Computed values

formula  symmetry  system  method  remark  result  observed
Sr<sub>2</sub>As<sub>6</sub>O<sub>11</sub>  P1  -  r2SCAN  -  main Raman peak position 576 cm⁻¹; strongest Raman peak area as % of total spectral area 7; absolute Raman scattering efficiency of the strongest line 87 ×10⁻⁹ per cm per sr; spectrally integrated Raman efficiency (all bands) 1200 ×10⁻⁹ per cm per sr; average electronic permittivity ε<sub>el</sub> 3.67  -
3R-CaGe2  R-3m  -  r2SCAN  -  a-axis plasma energy 1.6 eV; ω<sub>p</sub> (E ∥ c) 2.3 eV  -
scheelite-type BaMoO4  I41/a  -  r2SCAN  -  dimensionless Fröhlich hole–LO-phonon coupling strength 7.8; Fröhlich coupling constant α<sub>e</sub> 6.5  -
ZnCrP<sub>2</sub>O<sub>7</sub>  P-1  -  r2SCAN+U  -  Zn-projected mean phonon frequency 161 cm⁻¹; Cr-projected mean phonon frequency 225 cm⁻¹; P-projected mean phonon frequency 645 cm⁻¹; O-projected mean phonon frequency 523 cm⁻¹  -
TiSnO<sub>4</sub>  I4<sub>1</sub>md  -  r2SCAN  signs depend on the cell's orientation  Pockels tensor component r<sub>51</sub> (electronic part) 0.07 pm/V; Pockels tensor component r<sub>13</sub> (electronic part) 0.08 pm/V; Pockels tensor component r<sub>33</sub> (electronic part) -0.41 pm/V  -
Ba<sub>3</sub>Mn<sub>2</sub>V<sub>4</sub>O<sub>14</sub>F<sub>2</sub>  C2/m  -  r2SCAN+U and HSE06  -  ε<sub>∞</sub> 3.44; ionic dielectric constant ε<sub>ion</sub> 6.89; refr. index 1.85; birefringence 0.123; normal-incidence reflectance below the band gap 0.090; electronic polarizability 39.1 Å³ per formula unit  -
LiAl(CN<sub>2</sub>)<sub>2</sub>  Pbcn  -  r2SCAN  -  square root of the a-axis mean-square displacement of C at 298 K 0.068 Å; b-axis RMS displacement of C at 298 K 0.083 Å; rms thermal displacement of C atoms parallel to c at 298 K 0.080 Å; square root of the a-axis mean-square displacement of N at 298 K 0.070 Å; b-axis RMS displacement of N at 298 K 0.098 Å; rms thermal displacement of N atoms parallel to c at 298 K 0.094 Å  -
PtSeS  P3m1  mobile electrons  HSE06 + spin-orbit coupling  -  maximum power factor divided by relaxation time at 300 K with a Seebeck coefficient magnitude of at least 100 μV/K 33 ×10¹⁰ W/(m K² s)  -
orthorhombic perovskite LaScO<sub>3</sub>  -  hole carriers  r2SCAN + spin-orbit coupling  -  S (600 K, doping 1e+18 cm⁻³) 802 μV K⁻¹; S (600 K, doping 1e+19 cm⁻³) 604 μV K⁻¹; S (600 K, doping 1e+20 cm⁻³) 407 μV K⁻¹; S (600 K, doping 1e+21 cm⁻³) 217 μV K⁻¹  -
BeZnSi<sub>2</sub>P<sub>4</sub>  I-4  hole carriers  HSE06 + spin-orbit coupling  -  S (600 K, doping 1e+18 cm⁻³) 653 μV K⁻¹; S (600 K, doping 1e+19 cm⁻³) 455 μV K⁻¹; S (600 K, doping 1e+20 cm⁻³) 262 μV K⁻¹; S (600 K, doping 1e+21 cm⁻³) 100 μV K⁻¹  -
BeCN<sub>2</sub>  I-4m2  -  HSE06  -  ε<sub>∞</sub> 3.45; refr. index 1.86; birefringence 0.643; normal-incidence reflectance below the band gap 0.090; electronic polarizability 4.06 Å³ per formula unit  -
orthorhombic perovskite YGaO<sub>3</sub>  -  -  r2SCAN  -  0 K compliance matrix element S<sub>11</sub> 4.72 1/TPa; 0 K compliance matrix element S<sub>22</sub> 5.09 1/TPa; 0 K compliance matrix element S<sub>33</sub> 4.31 1/TPa; 0 K compliance matrix element S<sub>12</sub> -1.83 1/TPa; 0 K compliance matrix element S<sub>13</sub> -1.27 1/TPa; 0 K compliance matrix element S<sub>23</sub> -1.39 1/TPa  -
stannite Cu<sub>2</sub>ZnSnS<sub>4</sub>  -  -  r2SCAN  -  ε(0) 12  -
BaMg2Ga2N4  Cm  -  r2SCAN  -  single-axis rms displacement u<sub>rms</sub> (Ba, 0 K) 0.036 Å; single-axis rms displacement u<sub>rms</sub> (Mg, 0 K) 0.050 Å; single-axis rms displacement u<sub>rms</sub> (Ga, 0 K) 0.036 Å; single-axis rms displacement u<sub>rms</sub> (N, 0 K) 0.054 Å  -
SrPd4B  Pnma  -  r2SCAN  -  resistivity ρ at 300 K 19 μΩ cm  -
BiRh3O6  Cmmm  -  r2SCAN  -  theoretical bandgap energy 0.0 eV  -
Ba2ZnBiP  P21/m  -  r2SCAN + spin-orbit coupling  The undoped crystal's own electrons and holes change the coefficient by 10 μV/K or more up to 10¹⁸ per cm³ at 600 K and up to 10¹⁹ at 900 K, and the second set's often at heavier doping and lower temperature too. Those values hang on the gap, and on giving electrons and holes the same relaxation time. r2SCAN usually makes a gap too narrow. HSE06 gives these bands a gap of 0.64 eV  equilibrium electron-hole pair density of the undoped crystal at 300 K 4.5e+15 per cm³; equilibrium electron-hole pair density of the undoped crystal at 600 K 9.1e+17 per cm³; equilibrium electron-hole pair density of the undoped crystal at 900 K 7.5e+18 per cm³  -
SrAl2(P2O7)2  P-1  -  r2SCAN  -  Sr-projected mean phonon frequency 112 cm⁻¹; Al-projected mean phonon frequency 414 cm⁻¹; P-projected mean phonon frequency 661 cm⁻¹; O-projected mean phonon frequency 550 cm⁻¹  -
Sr2Zn3(PO4)2(TeO3)2  P21/c  electrons  r2SCAN + spin-orbit coupling  -  S (300 K, doping 1e+18 cm⁻³) -552 μV K⁻¹; S (300 K, doping 1e+19 cm⁻³) -355 μV K⁻¹; S (300 K, doping 1e+20 cm⁻³) -166 μV K⁻¹; S (300 K, doping 1e+21 cm⁻³) -47 μV K⁻¹  -
Cs<sub>3</sub>Re<sub>3</sub>S<sub>4</sub>I<sub>4</sub>  Fm-3m  -  r2SCAN+rVV10  -  Cs-projected mean phonon frequency 51 cm⁻¹; Re-projected mean phonon frequency 202 cm⁻¹; S-projected mean phonon frequency 296 cm⁻¹; I-projected mean phonon frequency 69 cm⁻¹  -
hexagonal Sb<sub>2</sub>Te  P-3m1  calculated at 300 K  r2SCAN+rVV10  Its ground state's k-mesh showed a gap that its calculated bands lack, so these runs had an insulator's smearing and k-points, and their numbers may be far off  cubic anharmonic force as a percentage of the harmonic force at classical thermal displacements 19; percent of heat-carrying phonon scattering due to four-phonon processes 15; Wigner coherence term as a percentage of total κ<sub>L</sub> 7  -
fluoborite (Mg<sub>3</sub>(BO<sub>3</sub>)F<sub>3</sub>)  -  -  r2SCAN  -  rms thermal displacement of Mg atoms parallel to c at 298 K 0.072 Å; root-mean-square displacement of magnesium perpendicular to the c axis at 298 K 0.073 Å; rms thermal displacement of B atoms parallel to c at 298 K 0.070 Å; root-mean-square displacement of boron perpendicular to the c axis at 298 K 0.063 Å; rms thermal displacement of O atoms parallel to c at 298 K 0.083 Å; root-mean-square displacement of oxygen perpendicular to the c axis at 298 K 0.067 Å  -
CaMnF<sub>4</sub>  P4/nbm  -  r2SCAN+U  -  spontaneous polarization 0.0 μC cm⁻²  -
Na<sub>3</sub>Ca<sub>2</sub>TaO<sub>6</sub>  Fddd  -  r2SCAN  -  square root of the a-axis mean-square displacement of Ta at 298 K 0.061 Å; b-axis RMS displacement of Ta at 298 K 0.059 Å; rms thermal displacement of Ta atoms parallel to c at 298 K 0.057 Å; square root of the a-axis mean-square displacement of O at 298 K 0.077 Å; b-axis RMS displacement of O at 298 K 0.077 Å; rms thermal displacement of O atoms parallel to c at 298 K 0.076 Å  -
BaMg(SO<sub>4</sub>)<sub>2</sub>  R-3  -  r2SCAN  -  mean force-constant self-term for Ba 79 N/m; mean force-constant self-term for Mg 148 N/m; mean force-constant self-term for S 1267 N/m; mean force-constant self-term for O 371 N/m  -
X1-Nd<sub>2</sub>SiO<sub>5</sub>  -  calculated at 300 K  r2SCAN  -  κ<sub>L</sub> ∥ a (within one 100 nm grain) 2.3 W/m-K; grain-interior phonon thermal conductivity parallel to b at 100 nm grain size 2.1 W/m-K; lattice contribution to the thermal conductivity along c within one grain of size 100 nm 2.8 W/m-K  -
α-GaO(OH)  -  -  r2SCAN  -  mean atomic volume 8 Å³/atom  volume = 8.21 Å³/atom (303 K, diffraction)
Ti4Cu2O  Fd-3m  -  r2SCAN  -  single-axis rms displacement u<sub>rms</sub> (Ti, 0 K) 0.041 Å; single-axis rms displacement u<sub>rms</sub> (Cu, 0 K) 0.041 Å; single-axis rms displacement u<sub>rms</sub> (O, 0 K) 0.052 Å  -
BaSr<sub>3</sub>Bi<sub>2</sub>O  I4mm  -  r2SCAN + spin-orbit coupling  The undoped crystal's own electrons and holes change the coefficient by 10 μV/K or more up to 10¹⁹ per cm³ at 900 K, and the second set's often at heavier doping and lower temperature too. Those values hang on the gap, and on giving electrons and holes the same relaxation time. r2SCAN usually makes a gap too narrow. HSE06 gives these bands a gap of 0.68 eV  S (undoped, τ ∝ 1/DOS, 300 K) -265 μV K⁻¹; S (undoped, τ ∝ 1/DOS, 600 K) -151 μV K⁻¹; S (undoped, τ ∝ 1/DOS, 900 K) -105 μV K⁻¹  -
Ga<sub>4</sub>GeSb<sub>2</sub>Te  I-42m  -  HSE06 + spin-orbit coupling  -  equilibrium electron-hole pair density of the undoped crystal at 600 K 1.1e+16 per cm³; equilibrium electron-hole pair density of the undoped crystal at 900 K 2.7e+17 per cm³  -
MgGaAlSe<sub>4</sub>  I-4  -  r2SCAN+rVV10 and r2SCAN  -  Fröhlich coupling constant α for electrons 0.579; electron polaron binding energy E<sub>p</sub> 21 meV; electron polaron mass 0.27 m_e; hole polaron coupling constant (Froehlich alpha) 1.23; polaron binding energy for holes 46 meV; effective longitudinal optical phonon frequency 37 meV  -
Mg<sub>3</sub>Ge<sub>6</sub>Sb<sub>8</sub>  P4<sub>3</sub>32  Mg(2p3/2) photoemission peak  HSE06  -  core-level-to-VBM binding energy difference 49.54 eV  -